r²SCAN with spin–orbit coupling run on AuFeRh [Cmcm] finished: magnetocrystalline anisotropy K = 1.19 MJ/m³, MAE = 0.33 meV per magnetic atom
r2SCAN meta-GGA run on Au2PtSc3 [P4/mmm] finished: main component V_zz of the EFG tensor at Au = 0.91 ×10²¹ V/m², asymmetry parameter of the electric field gradient at Au = 0.00, modulus of the gold nuclear quadrupole coupling e²Qq/h = 12.0 MHz, highest pure quadrupole resonance frequency of gold = 5.99 MHz
r2SCAN meta-GGA run on Ag2AuBa8 [C2/m], recoil-free γ-ray resonance absorption by gold-197 finished: gold quadrupole splitting Δ = -1.40 mm/s, main component V_zz of the EFG tensor at Au = -11.7 ×10²¹ V/m², asymmetry parameter of the electric field gradient at Au = 0.89
r²SCAN shifted to the HSE06 gap run on Ag5F8Li [C2] finished: RI at 589 nm = 1.10
r²SCAN with HSE06 band edges run on O4Sn2Ti [P42/mbc], Nb-for-Ti substitution, growth conditions most conducive to defect formation finished: defect formation energy at the valence band maximum (q = +1) = -0.80 eV, defect formation energy at the valence band maximum (q = 0) = 0.70 eV, defect formation energy at the valence band maximum (q = -1) = 2.42 eV
r²SCAN+rVV10 with HSE06 band edges run on HgMg2Te3 [Cc], H at an interstitial site, growth conditions most conducive to defect formation finished: midgap formation energy = 1.61 eV
r2SCAN meta-GGA run on CN2Ti8 [C2/m] finished: universal anisotropy index A^U = 0.24
r²SCAN with spin–orbit coupling run on Cu4FeNi3 [C2/m] finished: Fe orbital magnetic moment (spin quantization axis along b) = 0.051 μ_B, orbital contribution to the Fe magnetic moment with spins oriented along [−0.42 0 1] = 0.057 μ_B
r2SCAN meta-GGA run on Cu2GaOsSc4 [R-3m] finished: main component V_zz of the EFG tensor at Os = 0.36 ×10²¹ V/m², asymmetry parameter of the electric field gradient at Os = 0.00, modulus of the osmium nuclear quadrupole coupling e²Qq/h = 7.53 MHz, highest pure quadrupole resonance frequency of osmium = 3.77 MHz
r²SCAN+rVV10 run on AuMnRbS2 [Cmme], recoil-free γ-ray resonance absorption by gold-197 finished: gold quadrupole splitting Δ = -5.25 mm/s, main component V_zz of the EFG tensor at Au = -46.1 ×10²¹ V/m², asymmetry parameter of the electric field gradient at Au = 0.67
r2SCAN meta-GGA run on CrO2 [Pnma] finished: spin wave stiffness parameter D_sw = 435 meV Å², A_ex = 11 pJ/m [experiment: CrO2 (P42/mnm): spin stiffness = 112.3 meV Å² (assuming an isotropic stiffness, from the magnetisation by Bloch's law)]
r²SCAN with HSE06 band edges run on Ca3WO6 [P21/c], Cl on O's site, site 4e at 0.26 0.73 0.43, in the growth that favours it most (remark: further charges may be stable) finished: defect formation energy at the valence band maximum (q = 0) = 1.78 eV
r²SCAN+rVV10 shifted to the HSE06 gap run on AsTe [C2] finished: direct contribution to the absorption coefficient at 589 nm = 33 per μm
r2SCAN meta-GGA run on Au2RuY5 [Pbam], recoil-free γ-ray resonance absorption by gold-197 finished: gold quadrupole splitting Δ = -2.73 mm/s, main component V_zz of the EFG tensor at Au = -24.9 ×10²¹ V/m², asymmetry parameter of the electric field gradient at Au = 0.45
r2SCAN meta-GGA run on Sc4Ru3Ir [I4/mmm] finished: modulus of the iridium nuclear quadrupole coupling e²Qq/h = 38.5 MHz, highest pure quadrupole resonance frequency of iridium = 19.2 MHz
HSE06 hybrid DFT run on amorphous InGaZnO4, Mo on In's site, mean over sites (remark: this method failed its lab check; a learned potential made the glass) finished: (3+/2+) triple donor level above the valence band = 1.88 eV, (3+/2+) triple donor level below the conduction band = 0.81 eV
r²SCAN+rVV10 run on ClITh [P21/m] finished: DOS-weighted average of E − E_VBM over occupied Cl 3p states = -5.09 eV
r²SCAN+rVV10 run on AuHgNaSe2 [Pccm] finished: main component V_zz of the EFG tensor at Hg = -11.5 ×10²¹ V/m², asymmetry parameter of the electric field gradient at Hg = 0.22
r2SCAN meta-GGA run on K3O6OsRb2 [C2/m], recoil-free γ-ray resonance absorption by osmium-189 finished: nuclear quadrupole coupling constant of osmium = 12.54 mm/s, main component V_zz of the EFG tensor at Os = 17.6 ×10²¹ V/m², asymmetry parameter of the electric field gradient at Os = 0.07
r²SCAN with spin–orbit coupling run on FePd6Ta [P4/mmm] finished: Fe orbital moment for magnetization along the c axis = 0.066 μ_B, Fe orbital magnetic moment (spin quantization axis along a) = 0.073 μ_B
G0W0 from r²SCAN run on AgIO3 [Pca21], geometry from r2SCAN plus rVV10 nonlocal correlation finished: calculated band-gap energy = 4.4 eV [experiment: band gap = 3.4 eV (approximate value)]
r2SCAN meta-GGA run on YbPtAl [Pnma] finished: main component V_zz of the EFG tensor at Pt = 23.3 ×10²¹ V/m², asymmetry parameter of the electric field gradient at Pt = 0.16
r²SCAN+rVV10 run on Au2BaS3SeSn [P1] finished: rms displacement of S along the a axis at 298 K = 0.128 Å, rms displacement u_rms of S along [010] at T = 298 K = 0.138 Å, rms displacement of S along c at 298 K = 0.142 Å
r²SCAN with HSE06 band edges run on Ca2O10Si2TiZr [P-1], Nb-for-Zr substitution (remark: further charges may be stable) finished: (+/0) donor level below the conduction band = 0.74 eV